First-principles data

| compound | space group | functional | remark | volume [Å³/atom] | experiment |
|---|---|---|---|---|---|
| Ti2RhN | R-3m, rhombohedral | MACE-MPA-0 (machine-learned potential) | - | 12.5 | - |
| Cd2Zn3SeSTe3 | Cm, monoclinic | r2SCAN meta-GGA | - | 28.0 | - |
| YAgSe2 | P3m1, trigonal | DFT (PBEsol) | - | 25.2 | - |
| NbNi2Al | P4/mmm | MACE-MPA-0 (machine-learned potential) | - | 13.1 | - |
| Co3Cu4 | Imm2 | DFT (PBEsol) | - | 10.9 | - |
| cubic CsK2Sb | - | DFT (PBEsol) | - | 39.1 | - |
| Cd2AlGaBi2Te2 | Pm, monoclinic | SevenNet-0 (machine-learned potential) | - | 35.2 | - |
| WMoS2Te2 | P2/m, monoclinic | r2SCAN+D3(BJ)-ATM | - | 21.8 | - |
| LaYCu4O8 | I-4, tetragonal | MACE-MPA-0 (machine-learned potential) | - | 11.8 | - |
| Pt2NiPdS8 | P-1, triclinic | r2SCAN+rVV10 | - | 17.7 | - |
| β-BeO | - | DFT-LDA | - | 7.0 | volume = 6.97 Å³/atom (diffraction) |
| Ti6CuTe2 | P-62m | r2SCAN meta-GGA | - | 17.6 | - |
| Zr4GeC2As | P-6m2, hexagonal | r2SCAN+D3(BJ) | - | 16.3 | - |
| CdHg2SeO6 | P-1, triclinic | HSE06 hybrid DFT | - | 15.9 | volume = 15.30 Å³/atom (diffraction) |
| BaPdGe | P213, cubic | r2SCAN+SOC | - | 26.3 | - |
| TiTa5 | P21/m, monoclinic | r2SCAN meta-GGA | - | 17.9 | - |
| W | Pm-3n, cubic | spline MEAM (force field) | - | 15.9 | volume = 16.42 Å³/atom (diffraction) |
| SrMgO2 | P3121, trigonal | r2SCAN meta-GGA | - | 15.3 | - |
| Ta5Sn | Cmmm | PET-OMat-S (machine-learned potential) | - | 18.7 | - |
| PrRh3B2 | P6/mmm, hexagonal | BEEF-vdW | - | 13.7 | volume = 13.37 Å³/atom (diffraction) |
| CsSnSe3 | P-1 | DFT (PBEsol) | - | 34.8 | - |
| NiO2 | P63mc, hexagonal | PET-MAD-S 1.6+D3(BJ) (machine-learned potential) | - | 9.9 | - |
| Ga2NP | P1 | r2SCAN meta-GGA | - | 15.4 | - |
| Rb2AgRhCl6 | Fm-3m | DFT (PBEsol) | - | 24.3 | - |
| Fe2Rh5AuAl4 | I4/mmm, tetragonal | MACE-MPA-0 (machine-learned potential) | doubtful: it relaxed to a cell whose proportions differ from the given one's by over 8% | 14.0 | - |
| InGa2Se3 | C2/m, monoclinic | HSE06+D3 | - | 26.8 | - |
| YSc3Ru6Ni2 | R3m | r2SCAN meta-GGA | - | 15.9 | - |
| Ni4Au2Ag3 | C2/m | r2SCAN meta-GGA | - | 14.3 | - |
| W2Co3Cu3 | R32, rhombohedral | DFT (PBEsol) | - | 11.9 | - |
| 3R-CaGe2 | - | PET-OMAD-S (machine-learned potential) | - | 23.4 | - |
| Sc5Fe | P-1, triclinic | r2SCAN meta-GGA | - | 21.6 | - |
| BaPdSe2 | Cmcm, orthorhombic | PET-OMat-S+D3(BJ) (machine-learned potential) | - | 27.8 | - |